Simulation summary

MgZnO2 (space group Cm), Sn substituting for Zn (site 2 of 3), 1 in 6 | PBE0@PBE | calculated widest band gap in the vicinity of the Fermi level 2.512 eV | calculated ε(lowest unoccupied) − ε(highest occupied) 2.512 eV; vs observed: MgZnO2 (alloy, P63mc): band gap = 4.5 eV (film)
Co₃Cu₂ (space group No. 71) | DFT-LDA | net spin moment 0.9 μB per atom
GaAl₃N₃P (space group No. 156), (112̄0) surface, 6.6 Å film | r²SCAN | calculated min. direct gap 1.521 eV
Co6PdPtSi8 (space group R3) | DFT-LDA | electronic DOS in a window of about ±0.4 eV centered on the Fermi energy 0.364 states/eV per atom